When BaTiO3 (Pm-3m) is measured, the band gap is 3.41 eV (thermal gap from high-temperature equilibrium conductivity (above 600 C), conductivity minimum vs PO2).
Q: What does DFT-HSE06 give for cubic barium metatitanate?
A: The calculated band gap is 3.23 eV.

Q: What does DFT-PBE give for rhombohedral ordered Sn0.2Si0.3Ge0.5 (space group R3m) ((11-20)-plane biaxial strain: -2.25%)?
A: The calculated band gap is 0.00 eV.

Task: estimate the DFT-PBE result for trigonal Ta4WNbC6 (tantalum tungsten niobium carbide) (space group P3m1).
Answer: calculated band gap 0.00 eV

Q: What does TPSS give for Zr3CN2 (space group C2/m) (C2/m order with 50% unlike pairs)?
A: The calculated band gap is 0.00 eV.

Task: estimate the optB88-vdW result for monoclinic S6Se2SnW3 (space group Pm).
Answer: calculated band gap 0.00 eV

Q: What does DFT (LDA) give for monoclinic ordered TiNiGe0.5Si0.5 (space group P21/m)?
A: The calculated band gap is 0.00 eV.

Q: What does DFT-HSE06 give for monoclinic Ta2S5 (tantalum sulfide) (space group C2/m)?
A: The calculated band gap is 0.35 eV.

Task: estimate the DFT-PBE result for Al3GaSb4 (space group P-43m) (+2% biaxial strain in the (001) plane, other dimensions held).
Answer: calculated band gap 0.24 eV

Q: What does PW91 give for orthorhombic InAuO (indium gold oxide) (space group Cmme) (at 15 GPa)?
A: The calculated band gap is 0.00 eV.

Experiment gives LiNbO3 (R3c) a band gap of 4.0 eV (approximate value).
Task: estimate the GW (G0W0@PBE) result for ilmenite-type LiNbO3 (space group R-3).
Answer: calculated band gap 5.74 eV

Q: What does DFT-PBEsol give for orthorhombic AuITe2 (space group Pmma) (+3% biaxial strain parallel to (010), zero out-of-plane strain)?
A: The calculated band gap is 0.00 eV.

Task: estimate the DFT-r2SCAN result for R-phase bismuth iron oxide (at 7.5 GPa).
Answer: calculated band gap 1.80 eV

Q: What does PBE+D3(BJ) give for tetragonal SnMgO2 (tin magnesium oxide) (space group P4mm) (at 8 GPa)?
A: The calculated band gap is 0.50 eV.

Experiment gives ScN (rock salt, Fm-3m) a band gap of 1.2 eV (ARPES).
Task: estimate the GW (G0W0@PBE) result for zinc-blende scandium(III) nitride.
Answer: calculated band gap 3.48 eV

Q: What does GW (G0W0@PBE) give for orthorhombic InGa2P3 (indium gallium phosphide) (space group Imm2) (+2% biaxial strain parallel to (001), zero out-of-plane strain)?
A: The calculated band gap is 1.74 eV.

Task: estimate the revPBE result for trigonal LaScAl2O6 (lanthanum scandium aluminum oxide) (space group P-3m1).
Answer: calculated band gap 3.55 eV